DFT results

Crystal	Space group	Case	Functional	Calculated band gap [eV]	experiment
yttrium nickel germanide YNi<sub>2</sub>Ge<sub>2</sub>	I4/mmm	-	DFT (PBE)	0.0	-
HfSiC<sub>2</sub>	R3m	(11-20)-oriented surface, 8.3 Å thick film	HSE06@PBE	1.4	-
anticotunnite disodium sulfide	-	(001)-oriented surface, 8.3 Å thick film	HSE06@PBE	2.8	-
indium gallium phosphide InGaP<sub>2</sub>	Pmn2<sub>1</sub>	(100)-oriented surface, 4.0 Å thick film	HSEsol	2.7	bulk InGaP2 (phase not stated): band gap = 1.8 eV
ZrTiO2	P321	-	DFT (PBEsol)	0.0	-
hexagonal-diamond germanium	-	(11-20)-oriented surface, 16.2 Å layer with hydrogen surface passivation	revPBE	0.5	-
Ge4SSeTe2	Cm	(010) surface plane, 10.0 Å thick film	HSE06@PBE	1.0	-
indium aluminum gallium nitride In<sub>3</sub>Al<sub>2</sub>GaN<sub>6</sub>	Cm	-	r2SCAN meta-GGA	1.3	-
cesium cadmium lead fluoride Cs<sub>3</sub>CdPb<sub>2</sub>F<sub>9</sub>	P-3m1	-	HSE06@PBE	5.0	-
wurtzite cadmium(II) sulfide	-	(10-10)-oriented surface, 3.6 Å thick film	PBE0@PBE	3.7	bulk CdS (P63mc): band gap = 2.4 eV (bulk)
hcp copper	-	(0001)-oriented surface, 14.9 Å thick film	DFT (PBE)	0.0	bulk Cu (Fm-3m): band gap = 0 eV (a metal, no gap)
CoNiSbI	P3m1	(11-20)-oriented surface, 5.9 Å thick film	DFT (PBEsol)	0.0	-
lithium aluminum gallium oxide Li<sub>3</sub>AlGa<sub>2</sub>O<sub>6</sub>	C2/m	-	PBE0@PBE	6.7	-
magnesium zinc oxide MgZn<sub>2</sub>O<sub>3</sub>	Imm2	(010)-oriented surface, 9.7 Å thick film	HSE06@PBE	3.5	MgZn2O3 (alloy, P63mc): band gap = 3.99 eV (film, optical transmission)
aluminum indium gallium arsenide AlIn<sub>2</sub>Ga<sub>3</sub>As<sub>6</sub>	Cm	-	HSE06 hybrid DFT	0.9	-
barium strontium zirconium oxide BaSrZr<sub>2</sub>O<sub>6</sub>	Amm2	-	HSE06 hybrid DFT	4.7	-
beryllium aluminum gallium oxide Be<sub>2</sub>Al<sub>3</sub>GaO<sub>8</sub>	Pm	-	DFT (PBE)	3.8	-
SnSSe	C2/m	two-dimensional crystal, 1L	PBE0@PBE	2.4	SnSSe (alloy, P-3m1): band gap = 1.59 eV (nanostructure, diffuse reflectance)
PdAs2	C2/c	(001) surface, 5.3 Å film	HSE06 hybrid DFT	0.0	-
wurtzite CdO	P63mc	(11-20) surface, 5.5 Å film	PBE+D3	0.9	bulk CdO (phase not stated): optical gap = 2.1 eV (table mostly from optical gaps)
scandium aluminum nitride ScAlN<sub>2</sub>	R-3m	-	HSE06 hybrid DFT	1.9	-
ruthenium nickel silicide RuNi<sub>7</sub>Si<sub>4</sub>	C2/m	(100)-oriented surface, 15.2 Å thick film	DFT (PBE)	0.0	-
Ba4HfTiZr2O12	I4/mmm	-	DFT (PBEsol)	2.4	-
HfGeTe<sub>4</sub>	Cmc2<sub>1</sub>	(110)-oriented surface, 7.7 Å thick film	DFT (PBE)	0.5	bulk HfGeTe4 (Cmc21): band gap = 0.6 eV (UV-vis-NIR absorption)
Ga<sub>3</sub>As<sub>2</sub>Sb	Imm2	(100)-oriented surface, 6.2 Å thick film	HSE06@PBE	0.7	-
sodium lithium oxide Na<sub>3</sub>LiO<sub>2</sub>	Pn-3m	-	DFT (PBE)	2.5	-
W3MoSe4Te3S	Pm	-	HSEsol	1.1	-
CaC2	I4/mmm	(001) surface, 9.5 Å film	HSE06 hybrid DFT	3.1	-
M'-yttrium orthotantalate	-	(010)-oriented surface, 5.5 Å thick film	HSE06@PBE	6.6	YTaO4 (P2/c): optical gap = 5.1 eV (at an unstated temperature, from absorption and luminescence, on a powder)
Ni<sub>2</sub>PAs	P-6m2	(11-20)-oriented surface, 5.2 Å thick film	DFT (PBEsol)	0.0	-
tin silicide SnSi<sub>3</sub>	Fmm2	-	DFT (PBEsol)	0.0	-
AsSbSe2Te	R3m	sheet, 2 layers	DFT-LDA	0.4	-